Calculated properties

At the DFT-r2SCAN level, GaPt₂Li (I4/mmm, No. 139) shows a volume per atom of 13.6 Å3/atom.
According to HSEsol, K₂TeCl₆ (P2₁/c, No. 14) has a volume per atom of 29.7 Å3/atom. In the lab, K2TeCl6 (Fm-3m) shows a volume of 28.96 Å³/atom (diffraction).
At the DFT-r2SCAN level, LuLiO₂ (Pnma, No. 62) shows a volume per atom of 11.8 Å3/atom.
At the r2SCAN+rVV10 level, NpAsTe (I4/mmm, No. 139) shows a volume per atom of 25.7 Å3/atom.
At the r2SCAN+U level, Ba2BiNiO6 (Fm-3m) shows a volume per atom of 13.9 Å3/atom.
At the r2SCAN+rVV10 level, Sr₂GeAs₂ (P2₁/c, No. 14) shows a volume per atom of 27.4 Å3/atom.
At the r2SCAN+rVV10 level, Rb3K2I5 (C2/m) shows a volume per atom of 51.8 Å3/atom.
At the DFT-r2SCAN level, Al₄Co₃ (R-3m, No. 166) shows a volume per atom of 12.7 Å3/atom.
According to r2SCAN+D4, (PH3S)(PH3Se) (P21) has a volume per atom of 15.2 Å3/atom.
According to DFT-PBE, OsBa₂LiO₆ (Fm-3m, No. 225) has a volume per atom of 13.6 Å3/atom. Measurements on it find a volume of 13.31 Å³/atom (diffraction).
At the r2SCAN+rVV10 level, Zn₄KAs₃ (R3m, No. 160) shows a volume per atom of 21.7 Å3/atom.
According to r2SCAN+U, NaNi2TeO6 (C2) has a volume per atom of 13.0 Å3/atom.
According to r2SCAN+rVV10, CuTlS (Pnma, No. 62) has a volume per atom of 20.9 Å3/atom.
At the DFT-r2SCAN level, Re₂SbO₆ (C2/c, No. 15) shows a volume per atom of 12.1 Å3/atom.
According to r2SCAN+D4, SbSICl8 (C2/m) has a volume per atom of 29.1 Å3/atom.
At the DFT-PBE level, PtRb₂P₂ (Cmcm, No. 63) shows a volume per atom of 30.8 Å3/atom.
According to r2SCAN+rVV10, Tl₄CsI₅ (P4/m, No. 83) has a volume per atom of 38.5 Å3/atom.
At the r2SCAN+U level, V₂FeSbO₈ (Cmmm, No. 65) shows a volume per atom of 10.4 Å3/atom.
At the DFT-r2SCAN level, NiSr₂TeO₆ (Fm-3m, No. 225) shows a volume per atom of 12.3 Å3/atom. Measurements on NiSr2TeO6 (C2/m) find a volume of 12.34 Å³/atom (diffraction).
At the DFT-PBE level, CaLiF₃ (R-3c, No. 167) shows a volume per atom of 14.1 Å3/atom.
At the HSEsol level, Pt₃PdS₄ (Pmmm, No. 47) shows a volume per atom of 18.2 Å3/atom.
According to r2SCAN+rVV10, K₂SiSe₃ (C2/m, No. 12) has a volume per atom of 30.1 Å3/atom.
According to r2SCAN+rVV10, CdHgTe₂ (Pbam, No. 55) has a volume per atom of 33.8 Å3/atom.
At the r2SCAN+rVV10 level, TcK₂Cl₆ (Fm-3m, No. 225) shows a volume per atom of 25.4 Å3/atom.
At the DFT-r2SCAN level, FePO4 (P6422) shows a volume per atom of 16.0 Å3/atom. Experimentally, FePO4 (P3121) has a volume of 13.62 Å³/atom (173 K, diffraction).
At the DFT-PBE level, CaSrF₄ (I4₁/amd, No. 141) shows a volume per atom of 15.3 Å3/atom.
At the DFT-r2SCAN level, W₃CsO₉ (P6/mmm, No. 191) shows a volume per atom of 13.9 Å3/atom.
According to DFT-r2SCAN, NaBTeO₅ (Cc, No. 9) has a volume per atom of 10.1 Å3/atom.
According to HSE06+D3, Bi₃LaO₂Se₄ (R3m, No. 160) has a volume per atom of 23.3 Å3/atom.
According to DFT-PBE, CaZnF4 (I41/a) has a volume per atom of 13.4 Å3/atom. In the lab, it shows a volume of 13.00 Å³/atom (diffraction).
At the DFT-r2SCAN level, Al₂CuO₄ (I4₁/amd, No. 141) shows a volume per atom of 9.3 Å3/atom. When Al2CuO4 (Fd-3m) is measured, the volume is 9.40 Å³/atom (diffraction).
According to DFT-r2SCAN, CoSr₂H₅ (I4mm, No. 107) has a volume per atom of 12.8 Å3/atom.